TmAu2Ge2 (space group I4/mmm) by r²SCAN (remark: 4f moments left out) → net magnetic moment 0.00 μB per atom
spinel cobalt gallate by r2SCAN+U → theoretical least direct gap 2.95 eV
Al8 Fe4 Th1 (space group I4/mmm, No. 139) by r²SCAN → formation energy -0.35 eV per atom
Ga1 Ge2 Li1 Sr2 (space group Fmmm, No. 69) by r²SCAN → net magnetic moment 0.00 μB per atom
Ba3 Bi2 Mg1 (space group P4/mmm, No. 123) by PBE → volume 40.1 Å³ per atom
anti-Ruddlesden-Popper Ba4Sb2O (space group I4/mmm, No. 139) by HSE06 → theoretical band gap 1.19 eV
Ca1 Mg1 S2 (space group P2/m, No. 10) by r2SCANh → net magnetic moment 0.00 μB per atom
B1 Cu1 Zr1 (space group Pmmm, No. 47) by r²SCAN → density 7.16 g/cm³, cohesive energy 5.84 eV/atom, states at Fermi level 0.24 per eV per atom
BaHfF6 (space group Cmme) by r²SCAN → volume 14.8 Å³ per atom
PtTh2Cl2 (space group R-3m) by r2SCAN+rVV10 → net magnetic moment 0.00 μB per atom
matlockite-type barium bromide fluoride (space group P4/nmm, No. 129) by DD-r2SCANH with spin-orbit coupling → theoretical band gap 7.40 eV [lab value: band gap = 8.3 eV (excitation spectrum threshold)]
Co1 Cu1 La1 O5 Sr1 (space group Pmm2, No. 25), transition: Néel by PBE+U linear response, mean field → mean-field Néel temperature by linear response 881 K
Ni3 O6 Pb1 (space group P-1, No. 2) by r2SCAN+U → net magnetic moment 0.00 μB per atom
B1 Pt2 (space group Fm-3m, No. 225) by r²SCAN → volume 12.9 Å³ per atom
Nb1 Zn1 (space group P4/mmm, No. 123) by r²SCAN → volume 15.9 Å³ per atom
NpGa2 (space group I41/amd) by r²SCAN → volume 21.8 Å³ per atom